Calculated properties

Cd5Se2Te3 in R3m by PBE+D3(BJ) -> calculated direct band gap 0.242 eV
WSSe in #187, -1.6% equibiaxial strain in (0001) by PBE+D3(BJ) (remark: without LO-TO splitting) -> highest optical phonon frequency at Γ 436 cm-1; vs observed: WSSe (P3m1): highest zone-centre phonon 422 cm⁻¹ (film, 1 layer, 10 K, Raman)
CoMoSi4 in #65 by DFT (PBEsol) -> atomic volume 13 Å³ per atom
CdZn7Te8 in #160, +2% equibiaxial strain in (0001) by DFT (r2SCAN) -> orientationally averaged effective hole mass (harmonic average) 0.289 m_e
ScGaAl2N4 in #6, +1.5% equibiaxial strain in (010) by DFT (PBEsol) -> distance from Al to its farthest first-shell neighbor 1.963 Å, out-of-plane strain ε⊥ for the (010) orientation -1.032 %
graphite (C) in #194 by non-SCC DFTB+LJ (tight binding) -> calculated band gap 0.0 eV; vs observed: band gap 0.0 eV (graphite, 0 K)
Fe2CoNi2 in #166, +0.75% equibiaxial strain in (0001) by DFT (PBEsol) -> out-of-plane strain ε⊥ for the (0001) orientation -0.393 %
ZrNbN2 in #123, under uniaxial strain of +2% in the [001] direction by DFT (PBEsol) -> mean transverse strain ε_trans -0.292 %
WMoS4, atomically thin sheet, biaxial strain ε∥ = -0.5% by PBE0@PBE -> calculated band gap 3.1 eV
LiTi3S6 in #164 by PBE+D3(BJ) -> atomic volume 17 Å³ per atom
Cs4HgCdTe2 in R-3m, -2% biaxial strain in the (0001) plane by DFT (PBE) -> elastic strain energy 3.290 meV atom⁻¹, mean in-plane stress σ∥ (positive = tensile) -0.538 GPa
Sr2HfTiO6 in #87, +2.4% equibiaxial strain in (001) by DFT (PBEsol) -> unit cell dimension a 5.735 Å, unit-cell parameter c 7.936 Å, density ρ 6.332 g/cc, average nearest-neighbor distance ⟨dNN⟩ 2.114 Å, shortest Ti–neighbor distance in the first coordination shell 1.928 Å, distance from Ti to its farthest first-shell neighbor 2.002 Å
CdZn2Te3 in #156 by PET-OMAD-S (machine-learned potential) -> bulk modulus K 45 GPa
orthorhombic FeS2, +2% (001) biaxial strain, out-of-plane dimension fixed by DFT (LDA) (remark: without LO-TO splitting) -> highest optical phonon frequency at Γ 462 cm-1; vs observed: unstrained FeS2 (Pnnm): highest zone-centre phonon 455 cm⁻¹ (Raman scattering)
pyrochlore Bi2Sn2O7 in #227 by DFT (r2SCAN) -> atomic volume 14 Å³ per atom
Sn8S3Se3Te2 in #6, uniaxial strain ∥ [100]: +3%, transverse dimensions constant by rev-vdW-DF2 -> average nearest-neighbor distance ⟨dNN⟩ 2.752 Å, shortest Se–neighbor distance in the first coordination shell 2.771 Å, distance from Se to its farthest first-shell neighbor 2.823 Å
Ni2InSb in Fm-3m, at 8 GPa by DFT (PBE) -> calculated band gap 0.0 eV
HfWO5 in #26, same cell size and shape as TiWO5 by hybrid DFT (HSE06) -> calculated band gap 2.2 eV
Cu3Au-type PtNi3, same cell size and shape as MnNi3 by DFT (PBE) -> magnetic moment per atom 0.6 μ_B/atom; vs observed: unstrained PtNi3 (Cu3Au type (L1_2), ordered, Pm-3m): saturation moment per atom 0.38 μB (annealed, ordered; extrapolated to 0 K)
NiCoSeTe, atomically thin sheet by PET-OMat-S (machine-learned potential) -> E_f -0.2 eV per atom
ZrO2 in P42/nmc, +2% biaxial strain in the (001) plane by rigid-ion Morse (force field) (remark: doubtful) -> atomic volume 11 Å³ per atom; vs observed: unstrained ZrO2 (P42/nmc): volume 11.13 Å³/atom (diffraction)
CoMgF4 in Cmmm by SevenNet-0 (machine-learned potential) -> lowest q = 0 optical phonon frequency ν_opt (minus sign if imaginary) 70.85 cm-1
LiMg2Hg in #225 by DFT (PBE) -> near-Fermi-level density of states (DOS, window half-width ≈ 0.2 eV) 0.258 states/eV per atom, Fermi-surface average of vF 11.20 10⁵ m/s, G_VRH 27.17 GPa, Young's modulus E in the Hill approximation 67.34 GPa, elastic tensor component C11 58.69 GPa, elastic tensor component C12 35.21 GPa
InAlPSb in #160 by MACE-MPA-0+D3(BJ) (machine-learned potential) -> lowest q = 0 optical phonon frequency ν_opt (minus sign if imaginary) 49.19 cm-1
ScNi2F8 in #121 by DFT (r2SCAN) -> maximum local spin moment 2.020 Bohr magnetons
MgZnO2 in P3m1, -2.25% biaxial strain in the (0001) plane by PBEsol+D3(BJ) -> calculated band gap 1.8 eV; vs observed: MgZnO2 (alloy, P63mc): band gap 4.5 eV (film)
CsRe2P2 in #139, same cell size and shape as CsMn2P2 by DFT (r2SCAN) (remark: without LO-TO splitting) -> highest optical phonon frequency at Γ 417 cm-1
Cu2I3 in #167, at 8 GPa by AM05 -> atomic volume 23 Å³ per atom
Ta3SbSe16I2 in #22 by PET-OMat-S (machine-learned potential) -> G_VRH 5.59 GPa, Young's modulus E in the Hill approximation 14.88 GPa
Cd5S3Se2 in R3m by PBE0 -> calculated band gap 2.3 eV
δ′-Ti2N, -2% equibiaxial strain in (001) by GFN1-xTB (tight binding) -> elastic strain energy 6.905 meV atom⁻¹, mean in-plane stress σ∥ (positive = tensile) -4.978 GPa
rhombohedral CrCl3 in R-3 by rVV10 -> maximum local spin moment 2.637 Bohr magnetons; vs observed: ordered moment 2.86 μB (single crystal, for Cr, 5.5 K, single-crystal neutron diffraction)